First-principles data

1. NaLuO2 in P63/mmc: GGA-PBEsol (remark: without LO-TO splitting) highest phonon wavenumber at q = 0 (without LO–TO splitting) 505 1/cm
2. Mo2Co3Cu in P-6m2: r2SCAN meta-GGA (remark: without LO-TO splitting) highest phonon wavenumber at q = 0 (without LO–TO splitting) 270 1/cm
3. trigonal K3YNb2O8 in #164: r2SCAN+D3(BJ)-ATM (remark: without LO-TO splitting) highest phonon wavenumber at q = 0 (without LO–TO splitting) 902 1/cm
4. KH3N3C3O3Cl in R3m: MACE-MPA-0 (machine-learned potential) (remark: without LO-TO splitting) highest phonon wavenumber at q = 0 (without LO–TO splitting) 3182 1/cm
5. monoclinic GeS2 (germanium disulphide) in #14, at the lattice parameters of SiS2: rVV10 (remark: without LO-TO splitting) highest phonon wavenumber at q = 0 (without LO–TO splitting) 405 1/cm
6. tetragonal ordered Rb0.5Na0.5ZnP in #99: HSE06 hybrid DFT (remark: without LO-TO splitting) highest phonon wavenumber at q = 0 (without LO–TO splitting) 299 1/cm
7. cubic RbCaBr3 (rubidium calcium tribromide) in #221: HSE06 hybrid DFT (remark: without LO-TO splitting) highest phonon wavenumber at q = 0 (without LO–TO splitting) 201 1/cm
8. tetragonal CsCdP in #129: GGA-PBEsol (remark: without LO-TO splitting) highest phonon wavenumber at q = 0 (without LO–TO splitting) 247 1/cm
9. rhombohedral Pb3MoO6 in #148, at the lattice parameters of Ca3MoO6: PET-OMat-S (machine-learned potential) (remark: without LO-TO splitting) highest phonon wavenumber at q = 0 (without LO–TO splitting) 746 1/cm
10. tetragonal TiCuAl2 in #99: GGA-PBEsol (remark: without LO-TO splitting) highest phonon wavenumber at q = 0 (without LO–TO splitting) 320 1/cm
11. alpha-diplatinum silicide, under biaxial strain of +1.2% in the (100) plane: BLYP (remark: without LO-TO splitting) highest phonon wavenumber at q = 0 (without LO–TO splitting) 275 1/cm
12. cubic CaAlF6 in #225, +1.5% strain along [111], no Poisson relaxation: GGA-PBEsol (remark: without LO-TO splitting) highest phonon wavenumber at q = 0 (without LO–TO splitting) 569 1/cm
13. rhombohedral CdAlSbSe in #160, under biaxial strain of -1% in the (0001) plane: MACE-MPA-0+D3(BJ) (machine-learned potential) (remark: without LO-TO splitting) highest phonon wavenumber at q = 0 (without LO–TO splitting) 327 1/cm
14. orthorhombic ordered Cd0.25Zn0.75Se0.75Te0.25 in #25: GGA-PBEsol (remark: without LO-TO splitting) highest phonon wavenumber at q = 0 (without LO–TO splitting) 219 1/cm
15. tetragonal ordered Ti2Sn0.5Ge0.5AsTe2 in #121, at 4.5 GPa: r2SCAN+D3(BJ) (remark: without LO-TO splitting) highest phonon wavenumber at q = 0 (without LO–TO splitting) 294 1/cm
16. cubic Be5Pt in #216: r2SCAN meta-GGA (remark: without LO-TO splitting) highest phonon wavenumber at q = 0 (without LO–TO splitting) 895 1/cm
17. CaMg2CdO4 in Cmmm, -1.5% biaxial strain in the (001) plane: r2SCAN meta-GGA (remark: without LO-TO splitting) highest phonon wavenumber at q = 0 (without LO–TO splitting) 602 1/cm
18. rhombohedral CoRh3O8 in #166: r2SCAN+rVV10 (remark: without LO-TO splitting) highest phonon wavenumber at q = 0 (without LO–TO splitting) 555 1/cm
19. rhombohedral ordered Sn0.5Ge0.125Si0.375 in #160: GGA-PBEsol (remark: without LO-TO splitting) highest phonon wavenumber at q = 0 (without LO–TO splitting) 432 1/cm
20. trigonal Hf3Ta2NbC6 in #164: GGA-PBEsol (remark: without LO-TO splitting) highest phonon wavenumber at q = 0 (without LO–TO splitting) 707 1/cm
21. TiNb2Si2C5 in P3m1: HSE06 hybrid DFT (remark: without LO-TO splitting) highest phonon wavenumber at q = 0 (without LO–TO splitting) 810 1/cm
22. trigonal CsRbLiRhBr6 in #156, under biaxial strain of +3% in the (11-20) plane: GGA-PBEsol (remark: without LO-TO splitting) highest phonon wavenumber at q = 0 (without LO–TO splitting) 273 1/cm
23. monoclinic ordered In0.25Ga0.75P in #6: GFN1-xTB (tight binding) (remark: without LO-TO splitting) highest phonon wavenumber at q = 0 (without LO–TO splitting) 353 1/cm
24. Ti3Cu2 in I4/mmm, at 2 GPa: r2SCAN meta-GGA (remark: without LO-TO splitting) highest phonon wavenumber at q = 0 (without LO–TO splitting) 301 1/cm
25. rhombohedral ordered Ga0.4Al0.6P0.6As0.4 in #160, under biaxial strain of +0.5% in the (0001) plane: GGA-PBEsol (remark: without LO-TO splitting) highest phonon wavenumber at q = 0 (without LO–TO splitting) 443 1/cm
26. orthorhombic KLi2F3 in #71, under biaxial strain of -1.6% in the (010) plane: r2SCAN meta-GGA (remark: without LO-TO splitting) highest phonon wavenumber at q = 0 (without LO–TO splitting) 526 1/cm
27. orthorhombic Al3As2Sb in #44, under biaxial strain of +1.5% in the (010) plane: GGA-PBEsol (remark: without LO-TO splitting) highest phonon wavenumber at q = 0 (without LO–TO splitting) 343 1/cm
28. PbSi5C2 in Amm2: GGA-PBEsol (remark: without LO-TO splitting) highest phonon wavenumber at q = 0 (without LO–TO splitting) 748 1/cm
29. triclinic ScPOTeSe2 in #1, at the lattice parameters of AlPOTeSe2: GGA-PBEsol (remark: without LO-TO splitting) highest phonon wavenumber at q = 0 (without LO–TO splitting) 884 1/cm
30. orthorhombic La2MnCoSi6 in #38, under biaxial strain of -1.5% in the (001) plane: MACE-MPA-0 (machine-learned potential) (remark: without LO-TO splitting) highest phonon wavenumber at q = 0 (without LO–TO splitting) 345 1/cm
31. orthorhombic YInO3 (yttrium indate) in #62, [001], [010] shear strain component = +1.5%: GGA-PBEsol (remark: without LO-TO splitting) highest phonon wavenumber at q = 0 (without LO–TO splitting) 613 1/cm [observed: unstrained YInO3 (P63cm): highest zone-centre phonon = 611 cm⁻¹ (powder, 295 K, Raman)]
32. TlFeB2O6 in R-3, on the lattice of InFeB2O6: HSE06 hybrid DFT (remark: without LO-TO splitting) highest phonon wavenumber at q = 0 (without LO–TO splitting) 1282 1/cm